DFT results

With r2SCAN meta-GGA, we obtain for BaCuAs (P6$_{3}$/mmc) an atomic volume of 25 Å^3/atom.

Calculations on Ca$_{2}$AuAg (Fm-3m) with DFT (PBEsol) yield a density of states N(E) averaged over approximately E$_{F}$ ± 0.2 eV of 0.690 states/eV per atom, a mean Fermi velocity ⟨v$_{F}$⟩ of 6.413 10⁵ m/s, an intraband plasma frequency ω$_{p}$ (isotropic average) of 6.282 eV and a direction-averaged resistivity scaling figure of merit (ρ$_{0λ}$) of 9.337 10⁻¹⁶ Ω m².

Calculations on In$_{3}$BAs$_{3}$Sb (Pm) with WC (remark: doubtful: it includes the strain energy of another functional's geometry) yield an E$_{form}$ of 0.1 eV per atom.

With OFR2, we obtain for α-B (R-3m) an atomic volume of 7 Å^3/atom. When it is measured, the volume is 7.32 Å³/atom (diffraction).

Calculations on AgAl$_{3}$As$_{2}$Se$_{2}$ (P-4m2) with r2SCAN0 yield a theoretical band gap of 3.0 eV.

With HSE06+D3(BJ), we obtain for ZnN2F2 (C2/m) (at 2 GPa) a theoretical direct gap E$_{g}$,dir of 7.525 eV.

With DFT (PBEsol), we obtain for W$_{3}$Mn (Cmmm) a density of states N(E) averaged over approximately E$_{F}$ ± 0.2 eV of 0.666 states/eV per atom, a mean Fermi velocity ⟨v$_{F}$⟩ of 4.679 10⁵ m/s, a spin polarisation in the vicinity of the Fermi level of 29.51 % and a largest on-site spin moment of 1.667 μ_B.

With rev-vdW-DF2, we obtain for ZrS$_{2}$ (R-3m) an atomic volume of 23 Å^3/atom.